First-principles data

At the SCAN+rVV10 level, WSn3S5Se3 (Cm, monoclinic) shows a density of states within about 0.4 eV of the Fermi energy of 0.385 states/eV per atom.
At the r²SCAN+SOC level, a neutral N interstitial defect (N_i) in MgZrGa2 (P4/mmm, tetragonal) (32-atom cell) shows a density of states within about 0.4 eV of the Fermi energy of 0.320 states/eV per atom.
At the PBEsol level, the (11-20) face of PdNi (P3m1, trigonal) (5.3 Å film) shows a magnetic moment of 0.6 μ_B/atom.
At the AM05 level, the (110) surface of Sc4PtIn3 (P4/mmm) (11.4 Å film) shows a density of states within about 0.2 eV of the Fermi energy of 0.755 states/eV per atom.
According to HSE06, the (001) face of ZnInGa (C2/m, monoclinic) (11.9 Å film) has a computed Eg of 0.0 eV.
According to PBEsol, a neutral missing Na atom (VNa) in KNaPdS2 (Cmc21, orthorhombic) (50-atom cell, from the pure elements) (remark: doubtful) has a formation energy of 2.3 eV.
According to PET-OMat-S (machine-learned potential), TaMnRuGa (F-43m, cubic) has a wavenumber of the lowest-lying optical phonon at the Brillouin zone centre (negative if imaginary) of 162.2 1/cm.
According to SevenNet-l3i5 (machine-learned potential), a neutral missing In atom (VIn) (next to 3 Bi and 9 In) in In5Bi (R32, rhombohedral) (24-atom cell, In-rich) has a formation energy of 0.1 eV.
According to OFR2, Ba5Ag (P4/mmm) has a density of states within about 0.2 eV of the Fermi energy of 1.406 states/eV per atom.
According to r2SCAN, the (001) face of ZrTiN (C2/m, monoclinic) (19.7 Å film) has a surface formation energy of 1.8 J m-2.
At the PBEsol level, the (100) face of VMn2Al5 (I4/mmm, tetragonal) (7.6 Å film) shows a mean nearest-neighbour distance of 2.560 angstrom, a height difference between the highest and lowest nuclei in the film of 5.922 angstrom and a minimum atomic pair distance r_min of 2.492 angstrom.
At the optPBE-vdW level, Hf2CSn (R3m, rhombohedral) shows a density of states within about 0.4 eV of the Fermi energy of 0.341 states/eV per atom.
According to r2SCAN, Nb2TaW6 (C2/m) (remark: doubtful: the k-mesh, or the interpolation on it, may be too coarse) has an a-axis lattice constant of 13.20 angstrom.
According to SevenNet-0 (machine-learned potential), Cu2HgSnSe4 (Amm2, orthorhombic) has a V/N of 26 A^3/atom. When Cu2HgSnSe4 (I-42m) is measured, the volume is 24.25 Å³/atom (diffraction).
According to HLE16, neutral interstitial Re (Re_i) in ordered ReSe0.5Te1.5 (P-1, triclinic) (36-atom cell) has a total magnetization of the cell of 0.996 μB and a maximum site-projected spin moment of 0.811 μB.
According to PBE0-1/3, a neutral O interstitial defect (O_i) in BaAg2F8 (I422, tetragonal) (33-atom cell) has a computed widest band gap in the vicinity of the Fermi level of 4.826 eV and a computed gap between the highest occupied and lowest unoccupied levels of 4.826 eV.